wurtzite InP(11-20) surface in P63mc, 8.4 Å thick film by HSE06@PBE -> CBM depth below vacuum 3.7 eV; vs measured: InP (F-43m): electron affinity = 4.5 eV
SnGe2SeTe2 in P3m1, (11-20) surface, 8.4 Å film by HSE06@PBE -> CBM depth below vacuum 3.9 eV
HfSSe, free-standing 2D crystal by DFT (PBEsol) (remark: doubtful) -> CBM depth below vacuum 5.7 eV
CuInSTe in R3m, (11-20) surface, 4.2 Å film by DFT (PBEsol) -> CBM depth below vacuum 4.0 eV
GaAl2P3 in I-4m2, (100) surface, 5.8 Å film by HSE06@PBE -> CBM depth below vacuum 4.9 eV
1T-SnSSe, free-standing 2D crystal, layer count 2 by revPBE+D3(BJ) (remark: doubtful) -> CBM depth below vacuum 4.9 eV
chalcopyrite CuGaTe2(110) surface in I-42d, 8.5 Å thick film by PBEsol+D3(BJ) -> CBM depth below vacuum 3.9 eV
Rb2S3(100) surface in Cmc21, 7.6 Å thick film by DFT (PBE) -> CBM depth below vacuum 2.7 eV
CeRhAs(010) surface in Pnma, 6.5 Å thick film by DFT-LDA -> CBM depth below vacuum 3.7 eV
ordered CdSe0.5Te0.5(11-20) surface in R3m, 8.9 Å thick film by HSE06@PBE -> CBM depth below vacuum 3.8 eV
CdZnTe2 in P3m1, (11-20) surface, 8.8 Å film by DFT (PBEsol) -> CBM depth below vacuum 3.6 eV
ZnSnAs2 in P3m1, (11-20) surface, 6.3 Å film by HSEsol -> CBM depth below vacuum 5.1 eV
MoOSe(001) surface in P213, 11.1 Å thick film by DFT (r2SCAN) (remark: doubtful: the cells may differ in a second way, such as a distortion that only some of them made, so their differences needn't come from the stated change) -> CBM depth below vacuum 5.0 eV
Ge3C, slab cut parallel to the (11-20) plane, approximately 7 Å thick by DFT (PBEsol) -> CBM depth below vacuum 4.3 eV
WS2 in P63/mmc, sheet, 2 layers by optB88-vdW -> CBM depth below vacuum 4.1 eV; vs measured: WS2 (R3m): electron affinity = 3.62 eV (film, 1 layer, inverse photoemission with UPS)
InSe, free-standing 2D crystal by DFT (PBE) -> CBM depth below vacuum 4.1 eV